Calculated properties

formula, space group, system, method, remark, result, experimental value
LaYFe2CGe2, "Cm, no. 8", "(010) surface plane, 10.0 Å thick", r²SCAN, doubtful, magnetic moment 0.40 Bohr magnetons per atom, -
InPb2I5, "Fmmm, no. 69", "Zn dopant on an In site, site fraction 1/4", GGA-PBEsol, -, M_tot per cell 1 μB; largest single-site spin moment (m_max) 0.495 μB, -
V2O5, "P-1, no. 2", "Ca dopant on a vanadium site (5-fold site), site fraction 1/8", GAM, -, theoretical energy of the lowest unoccupied state relative to the highest occupied state 0.000 eV, -
La2Pd2In, "P4/mbm, no. 127", -, r²SCAN-L, -, density of states within about 0.4 eV of the Fermi energy 0.671 states/eV per atom, -
Au4C6Se5S, "P1, no. 1", -, PET-OMAD-S (machine-learned potential), -, Hill shear modulus 13.44 GPa; E_Hill 34.26 GPa; highest zone-center phonon frequency of the computed cell 1461 cm⁻¹; VRH Poisson's ratio 0.274; polycrystalline longitudinal elastic wave velocity vl 2.477 km s⁻¹; isotropic aggregate VS 1.382 km s⁻¹, -
Zr2Ni2GaSb, "I-42d, no. 122", "(110) surface plane, 4.2 Å thick", r²SCAN+rVV10, -, IP 3.90 eV, -
GdPt2Si2, "P4/nmm, no. 129", -, GGA-PBEsol, -, volume 17.0 Å³ per atom, volume = 17.17 Å³/atom (diffraction)
TaMo2ReSe8, "Pmm2, no. 25", "neutral Mo vacancy (site 1 of 2), periodic cell with 24 atoms", GGA-PBEsol, -, density of states within about 0.4 eV of the Fermi energy 0.450 states/eV per atom; largest single-site spin moment (m_max) 0.000 μB, -
Y2Al3Si2, "C2/m, no. 12", -, HISS, -, density of states within about 0.4 eV of the Fermi energy 0.227 states/eV per atom, -
Ba6Al3InO12, "Amm2, no. 38", -, AK13, -, theoretical VBM–CBM gap 2.70 eV, -
LiNbF6, "R-3, no. 148", -, TPSS, -, theoretical largest energy gap near the Fermi level 5.519 eV; theoretical energy of the lowest unoccupied state relative to the highest occupied state 5.519 eV, -
Ti6C2N, "P42/mnm, no. 136", "(100) surface plane, 9.9 Å thick", HISS, -, work function φ 3.04 eV, -
ordered Hf0.5Ti0.5F3, "Fm-3m, no. 225", "Lu dopant on a Hf site, site fraction 1/4", GGA-PBEsol, -, density of states within about 0.4 eV of the Fermi energy 0.439 states/eV per atom; degree of spin polarisation around EF 99.03 %; M_tot per cell 7 μB; largest single-site spin moment (m_max) 1.330 μB, -
Zr2BTe, P63/mmc, -, r²SCAN, -, volume 19.4 Å³ per atom, -
Y2CS, P63/mmc, "(11-20) surface, 5.5 Å film", HSE, -, γ_surf 1.72 J/m2, -
LaAg3Al, "I4mm, no. 107", "In dopant on an Al site, site fraction 1/5", optB88-vdW, doubtful: it includes the strain energy of another functional's geometry, ΔE_sub 0.32 eV, -
Sc2Co3Si, "P63/mmc, no. 194", "(10-10) surface plane, 12.9 Å thick", LDA, -, work function φ 3.68 eV, -
AuSn2Sb, "R-3m, no. 166", -, GGA-PBEsol, -, Debye temperature from elastic wave velocities 177.7 K, -
ScNiC2, -, "(100) thin film, about 8 Å thick, with iron in place of the outermost nickel", GGA-PBEsol, -, magnetic moment 0.14 Bohr magnetons per atom, -
HfZr3S6Se2, "P1, no. 1", "neutral Se interstitial, 24 atoms per supercell, pure elements as reference", vdW-DF-C09, doubtful: it includes the strain energy of another functional's geometry, formation enthalpy 1.28 eV, -
ordered Bi2Se0.5Te2.5, "C2/m, no. 12", "(010) surface plane, 4.3 Å thick", GGA-PBEsol, -, mean nearest-neighbour (NN) spacing 2.837 Å; film thickness t from the outermost nuclear positions 4.713 Å; minimum nearest-neighbour distance 2.764 Å, -
CoPd, P3m1, "Zn substituting for Co (site 1 of 6), 16.7% Zn", vdW-DF-C09, -, density of states within about 0.4 eV of the Fermi energy 1.090 states/eV per atom; degree of spin polarisation around EF -47.45 %; M_tot per cell 10.01 μB; largest single-site spin moment (m_max) 1.807 μB, -
Sr2AgGa, "Amm2, no. 38", "(010) surface plane, 4.5 Å thick", GGA-PBEsol, -, work function φ 2.34 eV, -
Ta2W, "I4/mmm, no. 139", "(001) surface plane, 19.5 Å thick", HSE, -, work function φ 3.94 eV, -